TASK gives Al5As4Sb (I-4m2) a theoretical lowest direct bandgap of 2.127 eV.
HSE predicts that Ca2WSe5 (C2, no. 5) has a theoretical lowest direct bandgap of 1.289 eV.
evGW0@PBEsol gives Cu2AlBSe4 (I-4, no. 82) (uniaxial strain ∥ [001]: -3%) a theoretical lowest direct bandgap of 2.276 eV.
r2SCAN+D4 predicts that MgHgZn2S4 (R3m, no. 160) has a theoretical lowest direct bandgap of 1.377 eV.
r²SCAN gives Cd2Zn3STe4 (R3m) a theoretical lowest direct bandgap of 0.607 eV.
r2SCAN+rVV10 predicts that Cd4S3Te (Cm, no. 8) (uniaxial strain ∥ [100]: -1.5%) has a theoretical lowest direct bandgap of 0.877 eV.
HSEsol predicts that 1T-HfSe2 (shear strain of +1.8% between the [1-100] and [11-20] directions) has a theoretical lowest direct bandgap of 2.021 eV. In the lab, unstrained HfSe2 (1T, P-3m1) shows a smallest direct gap of 2.02 eV (reflectivity).
TASK gives CsRbCaCl4 (I4mm, no. 107) a theoretical lowest direct bandgap of 7.482 eV.
HSE gives Cu2CdSiSeTe3 (Cm) (-2% uniaxial strain along [100]) a theoretical lowest direct bandgap of 1.292 eV, a strain energy per atom of 2.205 meV/atom and a uniaxial stress σ (positive in tension) of -1.323 GPa.
r2SCAN+D3(BJ) gives InSiTe3 (P-31m, no. 162) (uniaxial strain ∥ [1-100]: -0.8%) a theoretical lowest direct bandgap of 0.953 eV.
DD-RSH-CAM predicts that BeZn2O3 (Imm2, no. 44) has a theoretical lowest direct bandgap of 5.308 eV.
r2SCAN+D3(BJ) gives NS2O (P-1, no. 2) (under 4 GPa pressure) a theoretical lowest direct bandgap of 2.276 eV.
r2SCAN+rVV10+SOC gives SnO2 (C2/m, no. 12) a theoretical lowest direct bandgap of 2.527 eV. As measured, SnO2 (rutile, P42/mnm) has a band gap of 3.5 eV.
HSEsol gives Mg3ZnS4 (Cmmm, no. 65) a theoretical lowest direct bandgap of 2.424 eV.
HSE gives RbAlC2O6 (R-3, no. 148) (cell parameters taken from KAlC2O6) a theoretical lowest direct bandgap of 6.729 eV.
HSE06+D3(BJ) gives ZrSnPtS6 (P3m1) (+2.25% shear strain between [11-20] and [1-100]) a theoretical lowest direct bandgap of 1.820 eV, a strain energy per atom of 2.116 meV/atom and a shear component of the stress tensor of 1.498 GPa.
DD-RSH-CAM predicts that CaAgI2Br (C2, no. 5) has a theoretical lowest direct bandgap of 4.770 eV.
r²SCAN gives 2H-YCuO2 (P63/mmc) (+1.6% biaxial strain in the (10-10) plane) a theoretical lowest direct bandgap of 2.995 eV.
DD-RSH-CAM predicts that Zn5SSe4 (R3m, no. 160) (-2.4% isotropic strain within the (11-20) plane) has a theoretical lowest direct bandgap of 2.954 eV. In experiments on ZnS0.2Se0.8 (P63mc), the band gap is 2.84 eV (nanostructure, UV-vis absorption edge).
HSE12 gives AgMg2BO4 (I-42m, no. 121) a theoretical lowest direct bandgap of 4.740 eV and a direction-averaged hole mass mh (harmonic mean) of 1.258 m0.
B3LYP predicts that Ga5P2As2Sb (Imm2) (on the lattice of Al5P2As2Sb) has a theoretical lowest direct bandgap of 1.456 eV.
TPSSh predicts that BeCdO2 (I-42d, no. 122) (under 1.5 GPa pressure) has a theoretical lowest direct bandgap of 2.408 eV.
r2SCAN+rVV10 gives NaIn3P2Te2 (P-4m2, no. 115) (-2% isotropic strain within the (001) plane) a theoretical lowest direct bandgap of 0.881 eV.
B1WC predicts that Si2N2O (Cmc21) (+1.5% biaxial strain in the (001) plane) has a theoretical lowest direct bandgap of 6.304 eV.